Q: What does r2SCAN-L give for Cu2GeSSe2 in Cmc21?
A: The V/N is 20.7 Å³/atom.

Q: What does HSE06 give for HfTi2ZrO8 in Cmmm?
A: The V/N is 11.4 Å³/atom.

Q: What does PBEsol give for In2AlSe2O2 in C2/m?
A: The V/N is 17.0 Å³/atom.

Task: estimate the HSE12s+SOC result for AuTi4SiN2 in P-6m2.
Answer: V/N 12.5 Å³/atom

Q: What does optB88-vdW give for GST124 (GeSb2Te4) in R3m?
A: The V/N is 32.7 Å³/atom.

Q: What does HSE06 give for SrOsIrSe6 in P312?
A: The V/N is 22.7 Å³/atom.

Task: estimate the PBEsol result for Ga3Ni2Co in P4/mmm (P = 2 GPa).
Answer: V/N 11.6 Å³/atom

Task: estimate the vdW-DF-cx result for antifluorite lithium telluride in Fm-3m.
Answer: V/N 23.6 Å³/atom
As measured, it has a volume of 22.93 Å³/atom (diffraction).